crystal; space group; system; functional; remark; result; measured
InAu3O2; Pmma; -; optB88-vdW; doubtful: it relaxed to a cell whose proportions differ from the given one's by over 8%; calculated band gap 0.00 eV; -
TaNbO5; C2/m, no. 12; +2% uniaxial strain along [010]; PET-OMat-S (machine-learned potential); -; "energy relative to the unstrained cell 10.79 meV/atom; uniaxial stress, positive in tension 11.82 GPa"; -
Zn6CN2Te; Pmn21, no. 31; +1.2% biaxial strain in the (100) plane; PET-MAD-S 1.6 (machine-learned potential); -; "energy relative to the unstrained cell 1.162 meV/atom; mean in-plane stress, positive in tension 0.895 GPa"; -
LiH2OCl; Cmcm, no. 63; +1.5% biaxial strain in the (100) plane; PBE; -; lowest optical phonon at the zone centre (negative if imaginary) 85.36 cm⁻¹; -
CdHfSi2O7; C2, no. 5; -; PBE; -; "density 5.515 g/cm³; mean distance to the nearest neighbour 1.733 Å; lattice constant a 6.870 Å; lattice constant b 8.651 Å; lattice constant c 4.769 Å; β of the conventional cell 102.8 °"; -
CdZnMo2O8; P2, no. 3; -0.8% biaxial strain in the (100) plane; PBE0@PBE; -; calculated smallest direct gap 4.786 eV; -
B2 ruthenium monosilicide; -; -; PBE; -; volume 12.7 Å³/atom; -
RuO2; P42/mnm; -1.2% biaxial strain in the (001) plane; PBEsol; -; calculated band gap 0.00 eV; unstrained RuO2 (rutile, P42/mnm): band gap 0 eV (metallic, no gap)
AuCu3-type YSn3; -; -; LDA; -; "Poisson's ratio (Hill average) 0.355; longitudinal speed of sound in a polycrystal 3.602 km/s; transverse speed of sound in a polycrystal 1.706 km/s; elastic Debye temperature 197.3 K"; Debye temperature 210 K (calorimetric)
InGaSc2N4; P-42m, no. 111; on the lattice of InGaAl2N4; PBE; -; lowest optical phonon at the zone centre (negative if imaginary) 117.9 cm⁻¹; -
Sc3InN4; P21/m; +0.75% uniaxial strain along [100]; PBE; -; electron effective mass 0.45 m_e; -
rock-salt CdTe; Fm-3m; -; PBE; -; volume 28.7 Å³/atom; CdTe (F-43m): volume 34.01 Å³/atom (diffraction)
α2-trititanium aluminide; -; -; r2SCAN; -; volume 16.6 Å³/atom; volume 16.72 Å³/atom (300 K, diffraction)
η-carbide W6Ni6C; -; -; PBE; -; magnetic moment 0.00 μB/atom; -
SnSeS; P3m1; -; PBE+D3(BJ); -; electron effective mass 0.29 m_e; -
Ni3Cu3Al2; R-3m, no. 166; -; PBE; without LO-TO splitting; highest zone-center phonon 308 cm-1; -